At the PET-MAD-S 1.6 (machine-learned potential) level, orthorhombic Mg$_{2}$Cd$_{2}$ZnSe$_{5}$ (space group No. 44) shows a shear modulus (Hill average) of 19.37 GPa, a Young's modulus (Hill average) of 51.49 GPa, a Poisson's ratio (Hill average) of 0.329, a longitudinal speed of sound in a polycrystal of 4.068 km/s, a transverse speed of sound in a polycrystal of 2.052 km/s and an elastic Debye temperature of 229.8 K.
According to r²SCAN, tetragonal LiCd$_{2}$InTe$_{4}$ (space group No. 121) has a shear modulus (Hill average) of 13.11 GPa, a Young's modulus (Hill average) of 34.70 GPa, an elastic constant C11 of 42.77 GPa, an elastic constant C12 of 26.41 GPa and an elastic constant C13 of 27.93 GPa.
According to r²SCAN, B2PSb (space group R3m) has a shear modulus (Hill average) of 115.0 GPa, a Young's modulus (Hill average) of 265.4 GPa, an elastic constant C11 of 285.1 GPa, an elastic constant C12 of 50.90 GPa and an elastic constant C13 of 38.12 GPa.
According to SevenNet-0 (machine-learned potential), Ru9Pt (space group P-6m2) has a shear modulus (Hill average) of 34.91 GPa, a Young's modulus (Hill average) of 100.6 GPa, an elastic constant C11 of 315.4 GPa, an elastic constant C12 of 265.9 GPa, an elastic constant C13 of 251.9 GPa and an elastic constant C33 of 412.6 GPa.
According to GGA-PBEsol, MgHgSeTe (space group Pmm2) has a shear modulus (Hill average) of 13.30 GPa, a Young's modulus (Hill average) of 36.18 GPa, a Poisson's ratio (Hill average) of 0.360, a longitudinal speed of sound in a polycrystal of 3.224 km/s and a transverse speed of sound in a polycrystal of 1.508 km/s.
At the SevenNet-l3i5 (machine-learned potential) level, orthorhombic VPb$_{2}$ (space group No. 70) shows a shear modulus (Hill average) of 29.12 GPa, a Young's modulus (Hill average) of 76.99 GPa, a Poisson's ratio (Hill average) of 0.322, a longitudinal speed of sound in a polycrystal of 3.116 km/s, a transverse speed of sound in a polycrystal of 1.597 km/s and an elastic Debye temperature of 188.5 K.
At the PET-OMat-S+D3(BJ) (machine-learned potential) level, orthorhombic In$_{2}$Ga$_{2}$AlSb$_{5}$ (space group No. 20) shows a shear modulus (Hill average) of 23.22 GPa, a Young's modulus (Hill average) of 59.73 GPa, a highest zone-centre vibration of the computed cell of 318.6 cm⁻¹, an energy relative to the I-4m2 order of -2.511 meV/atom, a Poisson's ratio (Hill average) of 0.286 and a Vickers hardness (empirical estimate) of 3.507 GPa.
According to SevenNet-l3i5 (machine-learned potential), YAlO2S (space group P4mm) has a shear modulus (Hill average) of 65.53 GPa, a Young's modulus (Hill average) of 164.9 GPa, an elastic constant C11 of 229.4 GPa, an elastic constant C12 of 97.96 GPa, an elastic constant C13 of 58.52 GPa and an elastic constant C33 of 162.6 GPa.
According to MACE-MPA-0 (machine-learned potential), cubic TaFe$_{4}$Hg (space group No. 216) has a shear modulus (Hill average) of 84.17 GPa, a Young's modulus (Hill average) of 222.5 GPa, an elastic constant C11 of 306.5 GPa, an elastic constant C12 of 158.6 GPa, an elastic constant C44 of 91.77 GPa and a Poisson's ratio (Hill average) of 0.322.
According to PET-OMAD-S (machine-learned potential), SrCaPtCuAl4 (space group C2) (C2 order) has a shear modulus (Hill average) of 38.23 GPa, a Young's modulus (Hill average) of 93.25 GPa, a highest zone-centre vibration of the computed cell of 341.0 cm⁻¹, an energy relative to the Amm2 order of 2.992 meV/atom, a Poisson's ratio (Hill average) of 0.220 and a longitudinal speed of sound in a polycrystal of 4.587 km/s.
According to rev-vdW-DF2, tetragonal RuO$_{4}$ (space group No. 121) has a shear modulus (Hill average) of 8.53 GPa, a Young's modulus (Hill average) of 20.75 GPa, an elastic constant C11 of 23.16 GPa, an elastic constant C12 of 1.28 GPa and an elastic constant C13 of 9.67 GPa.
According to Stillinger-Weber (force field), trigonal HgZn$_{2}$S$_{2}$Se (space group No. 156) has a shear modulus (Hill average) of 25.89 GPa, a Young's modulus (Hill average) of 69.81 GPa, an elastic constant C11 of 108.5 GPa, an elastic constant C12 of 56.91 GPa, an elastic constant C13 of 58.67 GPa and an elastic constant C33 of 126.3 GPa.
According to PET-OMat-S (machine-learned potential), orthorhombic Fe$_{3}$AlB$_{4}$ (space group No. 47) has a shear modulus (Hill average) of 104.1 GPa, a Young's modulus (Hill average) of 269.6 GPa, a Poisson's ratio (Hill average) of 0.295, a longitudinal speed of sound in a polycrystal of 7.787 km/s, a transverse speed of sound in a polycrystal of 4.200 km/s and an elastic Debye temperature of 687.7 K.
At the r²SCAN level, orthorhombic Ni$_{3}$Mn$_{3}$Ga$_{2}$ (space group No. 47) (remark: not the ground state; doubtful) shows a shear modulus (Hill average) of 67.75 GPa, a Young's modulus (Hill average) of 175.4 GPa, a Poisson's ratio (Hill average) of 0.295, a longitudinal speed of sound in a polycrystal of 5.438 km/s, a transverse speed of sound in a polycrystal of 2.935 km/s and an elastic Debye temperature of 418.3 K.
According to PET-OMat-S (machine-learned potential), tetragonal Y$_{2}$CoIn$_{8}$ (space group No. 123) has a shear modulus (Hill average) of 28.13 GPa, a Young's modulus (Hill average) of 72.67 GPa, an elastic constant C11 of 93.11 GPa, an elastic constant C12 of 37.28 GPa, an elastic constant C13 of 41.44 GPa and an elastic constant C33 of 96.79 GPa.
According to GGA-PBEsol, rhombohedral Rb$_{3}$K$_{2}$LiAs$_{2}$ (space group No. 166) (same cell size and shape as Rb$_{3}$K$_{2}$LiSb$_{2}$) has a shear modulus (Hill average) of 4.64 GPa, a Young's modulus (Hill average) of 11.53 GPa, an elastic constant C11 of 16.95 GPa, an elastic constant C12 of 6.66 GPa and an elastic constant C13 of 1.89 GPa.
At the LDA level, antifluorite Mg$_{2}$Ge shows a shear modulus (Hill average) of 45.31 GPa, a Young's modulus (Hill average) of 107.2 GPa, an elastic constant C11 of 117.9 GPa, an elastic constant C12 of 25.57 GPa, an elastic constant C44 of 44.76 GPa and a Poisson's ratio (Hill average) of 0.183. When Mg2Ge (Fm-3m) is measured, the shear modulus is 46.9 GPa (single crystal, isotropic average of measured single-crystal elastic constants), the C11 is 117.9 GPa (sound velocities), the C12 is 23 GPa and the C44 is 47 GPa (single crystal, 298 K, adiabatic).
According to EAM (force field), Pt8Cu (space group I4/mmm) has a shear modulus (Hill average) of 72.42 GPa, a Young's modulus (Hill average) of 200.0 GPa, an elastic constant C11 of 386.7 GPa, an elastic constant C12 of 205.5 GPa, an elastic constant C13 of 246.4 GPa and an elastic constant C33 of 350.4 GPa.
At the MACE-MPA-0 (machine-learned potential) level, trigonal PbHfN$_{2}$O$_{8}$ (space group No. 147) shows a shear modulus (Hill average) of 33.18 GPa, a Young's modulus (Hill average) of 84.59 GPa, an elastic constant C11 of 123.6 GPa, an elastic constant C12 of 33.19 GPa, an elastic constant C13 of 39.59 GPa and an elastic constant C33 of 94.20 GPa.
According to PET-OMat-S (machine-learned potential), monoclinic FeCoPd$_{4}$Cu$_{10}$ (space group No. 12) has a shear modulus (Hill average) of 38.73 GPa, a Young's modulus (Hill average) of 107.0 GPa, a Poisson's ratio (Hill average) of 0.381, a longitudinal speed of sound in a polycrystal of 4.614 km/s, a transverse speed of sound in a polycrystal of 2.021 km/s and an elastic Debye temperature of 289.9 K.
According to PET-MAD-S 1.6 (machine-learned potential), orthorhombic Zr$_{3}$SiP (space group No. 63) (remark: doubtful: it relaxed to a cell whose proportions differ from the given one's by over 8%) has a shear modulus (Hill average) of 57.37 GPa, a Young's modulus (Hill average) of 148.3 GPa, a Poisson's ratio (Hill average) of 0.293, a longitudinal speed of sound in a polycrystal of 5.949 km/s, a transverse speed of sound in a polycrystal of 3.219 km/s and an elastic Debye temperature of 394.3 K.
At the r²SCAN level, cubic ordered MgSe$_{0.75}$S$_{0.25}$ (space group No. 215) shows a shear modulus (Hill average) of 18.41 GPa, a Young's modulus (Hill average) of 49.43 GPa, an elastic constant C11 of 65.98 GPa, an elastic constant C12 of 45.41 GPa and an elastic constant C44 of 27.18 GPa.
According to PET-OMat-S (machine-learned potential), Mo4SiC2P (space group P-6m2) has a shear modulus (Hill average) of 101.5 GPa, a Young's modulus (Hill average) of 262.4 GPa, an elastic constant C11 of 294.6 GPa, an elastic constant C12 of 127.0 GPa, an elastic constant C13 of 179.1 GPa and an elastic constant C33 of 375.7 GPa.
At the SevenNet-0 (machine-learned potential) level, orthorhombic Ti$_{6}$Co$_{4}$Si$_{3}$Ge$_{3}$ (space group No. 38) shows a shear modulus (Hill average) of 41.07 GPa, a Young's modulus (Hill average) of 113.2 GPa, a Poisson's ratio (Hill average) of 0.378, a longitudinal speed of sound in a polycrystal of 5.872 km/s, a transverse speed of sound in a polycrystal of 2.600 km/s and an elastic Debye temperature of 361.7 K.
At the PET-OMAD-S (machine-learned potential) level, monoclinic Pb$_{3}$MoO$_{6}$ (space group No. 12) shows a shear modulus (Hill average) of 21.94 GPa, a Young's modulus (Hill average) of 60.51 GPa, a Poisson's ratio (Hill average) of 0.379, a longitudinal speed of sound in a polycrystal of 3.550 km/s, a transverse speed of sound in a polycrystal of 1.568 km/s and an elastic Debye temperature of 213.0 K.
According to PET-OMat-S+D3(BJ) (machine-learned potential), trigonal Cd$_{3}$Mg$_{3}$SSe$_{5}$ (space group No. 156) has a shear modulus (Hill average) of 14.73 GPa, a Young's modulus (Hill average) of 40.25 GPa, an elastic constant C11 of 71.00 GPa, an elastic constant C12 of 43.84 GPa, an elastic constant C13 of 36.11 GPa and an elastic constant C33 of 77.65 GPa.
At the PET-OMat-S (machine-learned potential) level, tetragonal LaRuMnSi$_{2}$ (space group No. 119) shows a shear modulus (Hill average) of 69.49 GPa, a Young's modulus (Hill average) of 173.4 GPa, an elastic constant C11 of 205.7 GPa, an elastic constant C12 of 80.79 GPa, an elastic constant C13 of 80.49 GPa and an elastic constant C33 of 149.6 GPa.
According to SevenNet-0 (machine-learned potential), tetragonal BaLa$_{5}$Te$_{8}$ (space group No. 82) has a shear modulus (Hill average) of 16.72 GPa, a Young's modulus (Hill average) of 44.40 GPa, an elastic constant C11 of 73.04 GPa, an elastic constant C12 of 26.27 GPa, an elastic constant C13 of 27.08 GPa and an elastic constant C33 of 81.17 GPa.
At the GGA-PBEsol level, trigonal SrTlO$_{6}$I (space group No. 149) shows a shear modulus (Hill average) of 33.89 GPa, a Young's modulus (Hill average) of 89.34 GPa, an elastic constant C11 of 169.4 GPa, an elastic constant C12 of 100.2 GPa and an elastic constant C13 of 47.29 GPa.
According to PET-OMat-S (machine-learned potential), hexagonal Pt$_{2}$Ga (space group No. 194) has a shear modulus (Hill average) of 29.23 GPa, a Young's modulus (Hill average) of 83.52 GPa, an elastic constant C11 of 258.7 GPa, an elastic constant C12 of 231.2 GPa, an elastic constant C13 of 130.9 GPa and an elastic constant C33 of 269.2 GPa.
According to MACE-MPA-0 (machine-learned potential), trigonal Ba$_{2}$SrScTi$_{2}$O$_{9}$ (space group No. 164) has a shear modulus (Hill average) of 77.08 GPa, a Young's modulus (Hill average) of 196.3 GPa, an elastic constant C11 of 251.8 GPa, an elastic constant C12 of 93.01 GPa, an elastic constant C13 of 91.39 GPa and an elastic constant C33 of 244.2 GPa.
According to N12, tetragonal BaZrS$_{3}$ has a shear modulus (Hill average) of 35.02 GPa, a Young's modulus (Hill average) of 91.07 GPa, an elastic constant C11 of 114.0 GPa, an elastic constant C12 of 46.76 GPa and an elastic constant C13 of 53.19 GPa. When BaZrS3 (Pnma) is measured, the Young's modulus is 84.2 GPa (single crystal, nanoindentation).